* CuSrO2 [Cmcm]: r²SCAN+U incompressibility 101 GPa
* Sn5La2 [Cmmm]: r²SCAN+rVV10 atomic volume 28 A^3/atom; vs experiment: volume = 27.70 Å³/atom (293 K, diffraction)